compound	symmetry	case	functional	remark	result	experimental value
InSc2AlN4	No. 10	-	PET-OMAD-S (machine-learned potential)	without LO-TO splitting	top zone-centre optical mode 671 cm-1	-
CrAu7	No. 225	-	PBEsol	-	mean density of states in a window of roughly ±0.2 eV centred on EF 0.317 states/eV per atom; spin polarisation near the Fermi level -19.91 %; largest atomic spin magnetic moment 3.683 μB	-
Mg2AsF	R3m	-	PBE	-	ρ 3.101 g cm⁻³; average nearest-neighbor distance ⟨dNN⟩ 2.263 angstrom; lattice constant a 4.400 angstrom; length of lattice vector c 13.66 angstrom; average F-site bond length (4 nearest neighbors) 2.404 angstrom	-
Ga4PAs2Sb	No. 8	-	PET-OMat-S (machine-learned potential)	-	volume 24.5 A^3/atom	-
PbSi5C6	No. 156	-	LDA	-	direction-averaged hole mass mh (harmonic mean) 0.609 m₀	-
Sn2Hg2Se3Te	No. 47	-	PET-OMat-S (machine-learned potential)	-	volume 27.4 A^3/atom	-
MnCoPtNi	Pmmm	-1.5% biaxial strain in the (100) plane	PBEsol	-	maximum first-shell Pt–neighbour separation r_max 2.568 angstrom; relative change in the (100) interplanar spacing 1.491 %	-
indium mononitride (InN)	No. 216	-	rVV10	-	formation energy from the elements 0.03 eV atom⁻¹	InN (P63mc): formation enthalpy = -4.2 kcal/mol (298 K)
CdZnSSe	P3m1	at 6 GPa	r2SCAN	without LO-TO splitting	top zone-centre optical mode 314 cm-1	-
magnesium thioaluminate (MgAl2S4)	No. 227	-	PBE	-	static dielectric constant ε0 10.7	-
Ti3Ni4	No. 148	-	r2SCAN	-	volume 12.8 A^3/atom	volume = 13.03 Å³/atom (293 K, diffraction)
AuSnTeSe	No. 160	-	PBE	-	mean density of states in a window of roughly ±0.2 eV centred on EF 0.432 states/eV per atom; mean magnitude of the group velocity on the Fermi surface 7.744 10⁵ m/s	-
DyFeCo4	P-6m2	+0.5% biaxial strain in the (0001) plane	PBEsol	-	mean density of states in a window of roughly ±0.2 eV centred on EF 2.081 states/eV per atom; spin polarisation near the Fermi level -80.11 %; largest atomic spin magnetic moment 4.591 μB; strain energy Es 0.615 meV per atom; average in-plane stress (tensile positive) 1.185 GPa	-
Ge3Si3N8	No. 6	+2% biaxial strain parallel to (100)	PBE	-	volume 12.0 A^3/atom	-
ZnSnO2	No. 129	-	r²SCAN+rVV10	-	me* 0.35 m₀	-
Ca2ZrTiO6	P4/mmm	-	MACE-MPA-0 (machine-learned potential)	-	lowest zone-center optical phonon frequency (negative if imaginary) -201.0 cm-1	-
LiAgF2	No. 8	ε_[100] = -1.6%, uniaxial	PBEsol	doubtful: the differences between the cells may be largely numerical noise or rounding	direction-averaged hole mass mh (harmonic mean) 5.958 m₀	-
AlB3P4	Pmm2	-	HSE06@PBE	-	calculated band gap 1.34 eV	-
Y2ScAlN4	No. 10	-	PBE	doubtful: it includes the strain energy of another functional's geometry	formation energy from the elements -1.45 eV atom⁻¹	-
Be2BVO6	No. 146	-	PET-OMat-S (machine-learned potential)	-	volume 9.5 A^3/atom	-
Ag2Cu2Al3	No. 107	-	r2SCAN	-	mean density of states in a window of roughly ±0.2 eV centred on EF 0.186 states/eV per atom	-
L12 PdCu3	Pm-3m	+2% biaxial strain in the (001) plane, other dimensions held	PBEsol	without LO-TO splitting	top zone-centre optical mode 230 cm-1	-
Ni2SeTe	No. 164	at the lattice parameters of Cr2SeTe	SCAN	-	spin polarisation near the Fermi level -8.69 %; largest atomic spin magnetic moment 1.320 μB	-
WMoN2	No. 12	-	vdW-DF-cx	-	calculated band gap 0.00 eV	-